Calculated properties

formula & space group & method & longitudinal sound velocity [km/s] & transverse sound speed c$_{T}$ [km/s] & θ$_{D}$ [K] & observed \\
\hline
Br1 Na1 O3 & P2₁3, no. 198 & AM05 & 3.69 & 2.17 & 286 & longitudinal speed of sound = 3.945 km/s (cubic, single crystal, 300 K, Hill average of single-crystal constants, adiabatic, ultrasonic pulse), transverse speed of sound = 2.235 km/s (cubic, single crystal, 298 K, Hill average of single-crystal constants, adiabatic, ultrasonic pulse), Debye temperature = 217 K (from elastic constants, BrO3 counted as one unit) \\
CaWO4 & I41/a & BLYP & 4.40 & 2.34 & 322 & longitudinal speed of sound = 4.553 km/s (tetragonal, 295 K, Hill average of measured adiabatic single-crystal elastic constants), transverse speed of sound = 2.465 km/s (tetragonal, 295 K, Hill average of measured adiabatic single-crystal elastic constants), Debye temperature = 349.5 K (tetragonal, 293 K, from elastic constants, Hill average of single-crystal elastic constants) \\
gamma′-trinickel aluminide & Pm$\bar{3}$m, No. 221 & MS2 & 6.72 & 3.75 & 551 & Debye temperature = 360 K (X-ray diffraction) \\
pyrite-type nickel diselenide & Pa$\bar{3}$, No. 205 & PBE+U & 4.32 & 2.51 & 307 & Debye temperature = 297 K (calorimetric) \\
RbOs$_{2}$O$_{6}$ beta-pyrochlore & - & r²SCAN & 5.88 & 3.43 & 466 & Debye temperature = 230 K (beta-pyrochlore, powder, 1 K, calorimetric, specific heat) \\
yttrium tritelluride (YTe$_{3}$) & Cmcm, No. 63 & r2SCAN+D3 & 3.46 & 1.94 & 197 & Debye temperature = 183.8 K (single crystal, calorimetric, relaxation calorimetry) \\
B1 lanthanum nitride & - & vdW-DF-cx & 5.66 & 3.18 & 400 & Debye temperature = 300 K (calorimetric) \\
body-centered cubic potassium & - & BEEF-vdW & 2.49 & 1.14 & 83.9 & longitudinal speed of sound = 2600 m/s (bcc, 293 K), transverse speed of sound = 1230 m/s (at 12 MHz), Debye temperature = 90 K (approximate, from temperature dependence of 40K recoil-free fraction, Mössbauer f-factor) \\
lanthanum tritelluride (LaTe$_{3}$) & Cmcm, No. 63 & PBE & 2.27 & 1.31 & 85.8 & Debye temperature = 180 K (from the low-temperature heat capacity, on a single crystal) \\
hexagonal close-packed osmium & - & BLYP & 5.50 & 3.22 & 432 & longitudinal speed of sound = 5750 m/s (polycrystal, 293 K), transverse speed of sound = 3340 m/s (hcp), Debye temperature = 500 K (0 K) \\
YIG (Y$_{3}$Fe$_{5}$O$_{12}$) & Ia$\bar{3}$d, No. 230 & PBE+U & 6.87 & 3.68 & 532 & longitudinal speed of sound = 7.2 km/s (garnet), transverse speed of sound = 3.886 km/s (garnet, 293 K, Hill average of single-crystal elastic constants, ultrasonic pulse), Debye temperature = 562 K (garnet, from elastic constants) \\
SrAuSi$_{3}$ & I4mm, No. 107 & PBE+D3 & 4.83 & 2.62 & 325 & Debye temperature = 410 K (polycrystal, calorimetric, low-temperature specific heat) \\
Ti$_{2}$AlC MAX phase & P6$_{3}$/mmc, No. 194 & PBE+D3 & 8.70 & 5.46 & 752 & longitudinal speed of sound = 8.59 km/s (polycrystal, resonant ultrasound spectroscopy), transverse speed of sound = 5400 m/s (211 MAX phase), Debye temperature = 741 K (polycrystal, from elastic constants, resonant ultrasound spectroscopy) \\
cubic potassium tantalate & - & optB86b-vdW & 7.30 & 4.30 & 600 & Debye temperature = 311 K (single crystal) \\
corundum-type vanadium sesquioxide & R$\bar{3}$c, No. 167 & PBEsol & 8.85 & 4.78 & 747 & longitudinal speed of sound = 7.517 km/s (α-Al2O3 type (trigonal), single crystal, 273 K, Hill average, ultrasonic pulse), transverse speed of sound = 4.058 km/s (α-Al2O3 type (trigonal), single crystal, 273 K, Hill average, ultrasonic pulse), Debye temperature = 625.2 K (α-Al2O3 type (trigonal), single crystal, 298 K, from elastic constants, from Hill average moduli, ultrasonic pulse) \\
half-Heusler TiCoSb & F-43m & LDA & 5.97 & 3.28 & 432 & longitudinal speed of sound = 5.691 km/s (half-Heusler, ceramic), transverse speed of sound = 3.237 km/s, Debye temperature = 416 K (polycrystal, from elastic constants, from speeds of sound) \\
shandite-type Co$_{3}$Sn$_{2}$S$_{2}$ & - & rVV10 & 4.87 & 2.72 & 355 & - \\
EuRu$_{4}$Sb$_{12}$ & Im$\bar{3}$, No. 204 & PBEsol & 4.48 & 2.39 & 276 & Debye temperature = 262 K (filled skutterudite, single crystal, calorimetric, with separate Einstein mode) \\
YBCO (Ba2YCu3O7) & - & PBEsol & 5.72 & 3.08 & 433 & longitudinal speed of sound = 4.2 km/s (ceramic, 300 K), transverse speed of sound = 2.6 km/s (ceramic, 300 K), Debye temperature = 430 K (calorimetric, low-temperature limit; optimal oxygen content, O7-δ) \\
alpha-cesium chloride & Pm$\bar{3}$m, No. 221 & RPBE & 2.13 & 1.08 & 88.6 & longitudinal speed of sound = 2.839 km/s (CsCl structure, polycrystal, derived from elastic constants and density, VRH average), transverse speed of sound = 1.594 km/s (CsCl type, 286 K, Hill average from single-crystal constants, ultrasonic pulse), Debye temperature = 168 K (CsCl structure, 0 K, from elastic constants, low-temperature limit) \\
L12 ZrRh$_{3}$ & - & revPBE & 5.72 & 3.20 & 421 & Debye temperature = 436 K (calorimetric) \\
Cu$_{3}$Mg(OH)$_{6}$Cl$_{2}$ & P$\bar{3}$m1, No. 164 & r²SCAN & 5.05 & 2.87 & 424 & - \\
LiCa3OsO6 & R-3c & r2SCAN+D3 & 6.21 & 3.51 & 508 & - \\
rock-salt NaCl & Fm-3m & r²SCAN & 4.79 & 2.79 & 326 & longitudinal speed of sound = 4.6 km/s (halite), transverse speed of sound = 2.612 km/s (rock salt, 300 K, Hill average of measured single-crystal constants, ultrasonic pulse), Debye temperature = 281 K (298 K, calorimetric, room temperature fit) \\